DFT results

Task: estimate the LDA result for La2SbScTe6 in Cm.
Answer: directionally averaged hole effective mass (harmonic mean) 0.547 mₑ

Q: What does r2SCAN+rVV10 give for Bi4Se7Sn in P-3m1 (keeping the SnBi4S7 lattice)?
A: The nearest-neighbor distance averaged over all atoms is 2.848 Å and the first-shell ⟨d⟩ at the Se site is 2.908 Å.

Q: What does LDA give for laitakarite (Bi4Se3) in R-3m (remark: without LO-TO splitting)?
A: The ω_max(Γ) is 165 cm^-1.

Task: estimate the r2SCAN result for MoPtAl2 in P4/mmm.
Answer: calculated density 9.820 g/cm³, nearest-neighbor distance averaged over all atoms 2.676 Å, a 4.168 Å, lattice constant c 3.359 Å and average of the 12 shortest interatomic distances from the Pt site 2.766 Å

Q: What does PBEsol give for B2Ba2MgS6 in C2/m (remark: doubtful)?
A: The directionally averaged hole effective mass (harmonic mean) is 0.680 mₑ.

Task: estimate the OFR2 result for O7Si2Y2 in Fd-3m.
Answer: m_e* 1.26 mₑ

Q: What does PBEsol give for F6SnZn in Fm-3m?
A: The average volume per atom is 15.9 Å³ per atom.
Measurements on F6SnZn (R-3) find a volume of 13.55 Å³/atom (diffraction).

Q: What does PET-MAD-S 1.6 (machine-learned potential) give for Mg2PbSeTe3Zn in Amm2?
A: The lowest optical-branch frequency at the BZ center (negative for an imaginary mode) is 44.39 cm^-1.